Computed values

crystal & symmetry & system & experiment & theory & remark & result \\
\hline
Cs$_3$NaTe$_4$ & Immm, No. 71 & uniaxially strained by +1.6% along [001], zero transverse strain & - & HSE06 hybrid DFT & - & calculated minimum vertical band gap 1.582 eV; strain energy 0.969 meV per atom; tension-positive uniaxial stress 0.410 GPa \\
NbCr$_6$Mo & P4/mmm, No. 123 & shear strain of +1.12% between the [100] and [001] directions & - & DFT (PBEsol) & - & DOS within ~0.2 eV of E$_F$ 0.553 states/eV per atom; strain energy 0.456 meV per atom; shear stress τ 1.041 GPa \\
AlGa & R-3m & -0.5% biaxial strain in the (0001) plane & - & OFR2 & doubtful: the k-mesh, or the interpolation on it, may be too coarse & strain energy 0.663 meV per atom; mean in-plane stress (negative in compression) -0.748 GPa \\
MgHfN2 & P3m1 & - & - & r2SCAN meta-GGA & - & elastic constant C$_{33}$ 375.9 GPa; elastic constant C$_{44}$ 35.00 GPa; Hill-averaged Poisson ratio 0.318; polycrystalline longitudinal sound velocity 6.073 km s⁻¹; aggregate shear-wave velocity V$_S$ 3.138 km s⁻¹; Debye temperature Θ$_D$ from the average sound velocity 451.6 K \\
Ti$_2$GaN MAX phase & - & -0.8% [1-100] uniaxial strain & - & HSE06 hybrid DFT & - & average volume per atom 13 Å3/atom \\
BaLaZnNbO6 & P1 & - & - & MACE-MPA-0 (machine-learned potential) & - & compression modulus 118 GPa \\
IrCoAl$_2$ & P4/mmm, No. 123 & +2% (001) biaxial strain & - & HSE06 hybrid DFT & - & calculated band gap 0.0 eV \\
Fe$_6$BSi$_2$ & P-62m, No. 189 & - & - & PET-OMat-S (machine-learned potential) & - & E$_{form}$ -0.3 eV/atom \\
Ca5B3O9F & Cm & - & - & HSE06 hybrid DFT & - & lowest photon energy hν with α ≥ 10 μm⁻¹ 7.901 eV; power reflection coefficient at 589 nm 5.890 %; refractive index at 589 nm 1.641; imaginary part of the refractive index at 589 nm 0.000; refractive index at 193 nm 1.852; imaginary part of the refractive index at 193 nm 0.001 \\
LaTeSe₂O & P4/nmm, No. 129 & biaxially strained by +0.75% in the (001) plane & - & MVS & - & DOS within ~0.2 eV of E$_F$ 0.155 states/eV per atom \\
BaSr$_2$ZnTe$_4$ & P2/m, No. 10 & - & - & MACE-MPA-0 (machine-learned potential) & without LO-TO splitting & maximum zone-center phonon frequency (no LO-TO splitting) 153 cm⁻¹ \\
Mg$_2$NiAl & P6$_3$/mmc, No. 194 & uniaxially strained by +1.5% along [1-100], zero transverse strain & - & PET-OMat-S (machine-learned potential) & - & strain energy 1.546 meV per atom; tension-positive uniaxial stress 1.927 GPa \\
C10HgMn2O10 & P-1 & at 1.5 GPa & C10HgMn2O10 (P-1): a = 6.325 Å (single crystal, single-crystal X-ray diffraction, on the paper's own axes) & r²SCAN+rVV10 & - & cell length a 5.903 Å; lattice constant b 5.954 Å; c lattice constant 9.022 Å; ρ$_{calc}$ 3.139 g/cm³; average nearest-neighbor distance 1.265 Å; distance from oxygen to the closest atom in its first coordination shell 1.144 Å \\
C$_2$Cl$_4$N$_3$P & Cmcm, No. 63 & 2 GPa & - & LC-ωPBE & - & calculated band gap 10.8 eV \\
SiC & P3m1, No. 156 & +2% (11-20) biaxial strain & unstrained SiC (α, P63mc): electron mass 0.62 m_e (weighted average over directions) & optB88-vdW & - & electron effective mass 0.37 m0 \\
CoCu5Ni2 & I4/mmm & - & - & EAM (force field) & - & minimum optical phonon frequency ω$_{min}$ at the Γ point (imaginary modes negative) 134.6 cm⁻¹ \\
ZnAsP & C2, No. 5 & - & - & BEEF-vdW & doubtful & DOS within ~0.2 eV of E$_F$ 0.206 states/eV per atom \\
VMo$_2$ & P2$_1$/m, No. 11 & - & - & r2SCAN meta-GGA & - & DOS within ~0.2 eV of E$_F$ 0.598 states/eV per atom \\
SmSeF & P4/nmm, No. 129 & - & - & vdW-DF2 & - & magnetic moment per atom 1.7 μB/atom \\
Li2PtH6 & Fm-3m & -2% uniaxial strain along [110] & - & r2SCAN meta-GGA & - & average volume per atom 8 Å3/atom \\
Mo$_5$Fe & C2/m, No. 12 & - & - & r2SCAN meta-GGA & - & average distance from the Fe site to its 8 nearest neighbors 2.698 Å \\
InAl3AsSb3 & R3m & - & - & OFR2 & - & calculated minimum vertical band gap 0.592 eV \\
CaC2-II & C2/c & on the lattice of EuC2 & - & r2SCAN meta-GGA & - & polycrystalline shear modulus in the Voigt-Reuss-Hill approximation 11.43 GPa; polycrystalline Young's modulus (Hill) 31.50 GPa; Hill-averaged Poisson ratio 0.378; polycrystalline longitudinal sound velocity 5.276 km s⁻¹; aggregate shear-wave velocity V$_S$ 2.337 km s⁻¹ \\
Pb$_2$Cd$_2$S$_3$Se & R3m, No. 160 & in the unit cell of Pb$_2$Zn$_2$S$_3$Se & - & DFT (PBEsol) & doubtful & electron effective mass 0.21 m0 \\